LDA (VWN)+SOC run on WC-type NbN (P-6m2) finished: calculated band gap = 0.00 eV; vs expt.: NbN (Fm-3m): band gap = 0 eV (a metal, no gap)
HSE06 run on VZrSr2O6 (P4/mmm), biaxially strained by +3% in the (001) plane (remark: doubtful: the run may have ended in a false, metastable or unconverged electronic or spin state) finished: calculated band gap = 0.00 eV
HSE06@PBE run on β-silicon nitride, initial structure: P63/m finished: calculated band gap = 5.79 eV; vs expt.: Si3N4 (amorphous): band gap = 5.0 eV (stoichiometric)
r2SCAN run on Bi2NaKO6 (R3) finished: calculated band gap = 1.42 eV
TPSS run on Ti4WC5 (R-3m), +3.6% [0001] uniaxial strain finished: calculated band gap = 0.00 eV
PBEsol+D3(BJ) run on In2PI (P3m1), biaxially strained by +1.6% in the (0001) plane finished: calculated band gap = 0.00 eV
LAK run on Zn3CdO4 (P3m1), biaxially strained by -1.5% in the (0001) plane finished: calculated band gap = 0.70 eV; vs expt.: Zn3CdO4 (alloy, P63mc): band gap = 2.46 eV (film, near-band-edge luminescence)
rSCAN run on rock-salt barium telluride (Fm-3m) finished: calculated band gap = 1.92 eV